CaCr₂(P₂O₇)₂ in P1 | r2SCAN+U | average volume per atom: 11.7 Å³/atom
intermetallic MgZrAu₄ in Cmmm | r²SCAN | average volume per atom: 18.1 Å³/atom
palladium gold selenide Pd₈AuSe₂ in Cm | r²SCAN | average volume per atom: 16.1 Å³/atom
intermetallic ScRhGa in Pnma | r²SCAN | average volume per atom: 16.9 Å³/atom
intermetallic Sr₃Pd₂Ag₇ in R3̄m | r²SCAN | average volume per atom: 21.9 Å³/atom
intermetallic Pd₃Pt₃Cu₂ in Pmmm | r²SCAN | average volume per atom: 14.3 Å³/atom
ZrAs₂O₇ in Pnnm | r²SCAN | average volume per atom: 17.9 Å³/atom
AgCu3Pd4O12 in Im-3 | r²SCAN | average volume per atom: 10.3 Å³/atom
Hf3Pd2PtGa3 in P-6 | r²SCAN | average volume per atom: 17.1 Å³/atom
manganese rhodium telluride MnRhTe₄ in P2/m | r2SCAN+rVV10 | average volume per atom: 25.2 Å³/atom
AgAl2 in P3m1 | r²SCAN | average volume per atom: 16.4 Å³/atom
Ni6Ir2Ga in P-1 | r²SCAN | average volume per atom: 11.8 Å³/atom
terbium silver oxide TbAg₂O₄ in C2/c | r²SCAN | average volume per atom: 12.6 Å³/atom
Mg₂SbSe in R3̄m | r²SCAN | average volume per atom: 22.9 Å³/atom
cesium lanthanum plutonium oxide Cs₂LaPu₃O₁₂ in C2/m | r2SCAN+U | average volume per atom: 18.2 Å³/atom
potassium lithium magnesium bromide KLiMg₂Br₆ in C2/c | r2SCAN+rVV10 | average volume per atom: 32.0 Å³/atom
intermetallic W₃Rh₃Pt₂ in Pmmm | r²SCAN | average volume per atom: 14.7 Å³/atom
intermetallic V₃Mn in Cmcm | r²SCAN | average volume per atom: 12.9 Å³/atom
intermetallic Ba₃Pd₃Ga in C2/m | r²SCAN | average volume per atom: 29.4 Å³/atom
neodymium technetium oxide Nd₆TcO₁₂ in R3̄ | r²SCAN | average volume per atom: 15.2 Å³/atom
CeCrN₂H in P4/mmm | r²SCAN | average volume per atom: 10.3 Å³/atom
intermetallic ScPd₂Au₆ in C2/m | r²SCAN | average volume per atom: 17.1 Å³/atom
intermetallic Ca₄PtAu in C2/c | r²SCAN | average volume per atom: 29.0 Å³/atom
β-Nb₃Br₈ | r2SCAN+rVV10 | average volume per atom: 25.8 Å³/atom; vs observed: volume 25.64 Å³/atom (diffraction)
Fr₂TiTe₃O₁₂ in R3̄m | r²SCAN | average volume per atom: 14.8 Å³/atom
intermetallic CaNi₄Bi₁₂ in Im3̄ | r2SCAN+rVV10 | average volume per atom: 26.1 Å³/atom
potassium cobalt titanium oxide KCoTiO₄ in I4̄ | r2SCAN+U | average volume per atom: 17.2 Å³/atom
chromium titanium selenide CrTiSe₄ in P2/m | r2SCAN+rVV10 | average volume per atom: 21.8 Å³/atom
sodium copper oxide Na₄CuO₃ in Cc | r²SCAN | average volume per atom: 14.4 Å³/atom
Sr2CuZn4Ge3 in P-4m2 | r²SCAN | average volume per atom: 19.5 Å³/atom
TaCoNiPt in Pmmm | r²SCAN | average volume per atom: 13.2 Å³/atom
intermetallic Ba₂ScBi₂ in Ibam | r2SCAN+rVV10 | average volume per atom: 39.9 Å³/atom